Computed values

Ca$_2$NiGa$_3$Al$_4$ intermetallic [P-4m2] by DFT-PBEsol -> mean atomic volume 18.6 Å³ per atom
Ga$_3$AlBN$_5$ [R3m] by DFT-HSE06 -> mean atomic volume 10.1 Å³ per atom
P$_4$S$_9$ [P2$_1$/c], uniaxially strained by -2% along [100] by r²SCAN+D3(BJ) -> mean atomic volume 24.7 Å³ per atom; vs experiment: unstrained P4S9 (P21/c): volume = 25.03 Å³/atom (diffraction)
Hg$_3$Zn$_5$S$_6$Se$_2$ [P3m1], +1.6% biaxial strain parallel to (0001) by DFT-PBEsol -> mean atomic volume 22.6 Å³ per atom
SnCd$_4$SeTe$_4$ [I4/mmm] by PET-MAD-S 1.6 (machine-learned potential) -> mean atomic volume 27.9 Å³ per atom
Ge$_2$Cd$_2$S$_3$Te [Cm] by DFT-PBEsol -> mean atomic volume 21.6 Å³ per atom
Zn$_2$OCl$_2$ [Fddd], uniaxially strained by +1% along [001] by DFT-HSE06 -> mean atomic volume 17.4 Å³ per atom
Sc$_3$Ni$_2$Ag intermetallic [P4/mmm], +1.2% biaxial strain parallel to (100) by PET-OMAD-S (machine-learned potential) -> mean atomic volume 16.7 Å³ per atom
TaNb2Ni2Al7 [Cm], at 16 GPa by SevenNet-l3i5 (machine-learned potential) -> mean atomic volume 13.8 Å³ per atom
Ti$_4$MnMoNi$_2$ intermetallic [P4/mmm] by SevenNet-l3i5 (machine-learned potential) -> mean atomic volume 14.1 Å³ per atom
Ga2Al5P4As3 [R3m] by DFT-r2SCAN -> mean atomic volume 21.4 Å³ per atom
lithium indium gallium telluride (Li$_2$InGaTe$_4$) [I-42m] by DFT-PBEsol -> mean atomic volume 30.6 Å³ per atom
strontium calcium arsenide (SrCa$_2$As$_2$) [P-3m1] by PBE0 -> mean atomic volume 30.7 Å³ per atom
C$_{10}$H$_2$Cl$_2$O$_2$S$_2$ [P2$_1$/c] by r²SCAN+D3(BJ) -> mean atomic volume 13.9 Å³ per atom; vs experiment: volume = 14.55 Å³/atom (100 K, diffraction)
InGaSbAs [Cm], at 1 GPa by SevenNet-l3i5 (machine-learned potential) -> mean atomic volume 29.2 Å³ per atom
α-NbPd$_3$ by TM -> mean atomic volume 15.1 Å³ per atom; vs experiment: volume = 14.90 Å³/atom (diffraction)